First-principles data

r²SCAN predicts that CsCu$_{2}$I$_{3}$ [Cmcm] (ε$_{biax}$ = +2.25% in the (010) plane) has a V/N of 37.1 Å^3/atom. As measured, unstrained CsCu2I3 (Cmcm) has a volume of 35.30 Å³/atom (diffraction).
GGA-PBE predicts that CuCdS$_{2}$ [P$\bar{4}$m2] (2 GPa) has an a of 3.924 angstrom, a c of 5.454 angstrom, a D$_{calc}$ of 4.747 g/cm^3, a mean nearest-neighbour (NN) spacing of 2.338 angstrom, a minimum first-shell coordination distance d$_{min}$ of Cu of 2.280 angstrom and a d$_{max}$ from Cu to its first coordination shell of 2.280 angstrom.
GGA-PBEsol predicts that HfV$_{3}$Si$_{8}$ [Amm2] (fixed HfTi$_{3}$Si$_{8}$ cell) has a computed energy gap of 0.00 eV.
PW91 gives rhombohedral As a highest Gamma-point phonon wavenumber of the calculated cell of 253.9 cm^-1.
RPBE predicts that Cd4Sn3Pb [I-42m] has a computed energy gap of 0.00 eV.
MACE-MPA-0 (machine-learned potential) predicts that BaCaTi$_{2}$O$_{6}$ [I$\bar{4}$2m] has a V/N of 12.4 Å^3/atom.
GGA-PBE gives Sr$_{2}$AgGaO$_{4}$ [P4/mmm] (fixed Sr$_{2}$AgInO$_{4}$ cell) a mean nearest-neighbour (NN) spacing of 2.231 angstrom and a mean Ga-site bond distance (CN = 6) of 2.098 angstrom.
GGA-PBE predicts that K$_{4}$NaCl$_{5}$ [I4/m] (remark: without LO-TO splitting) has a highest optical phonon frequency at Γ of 160 cm^-1.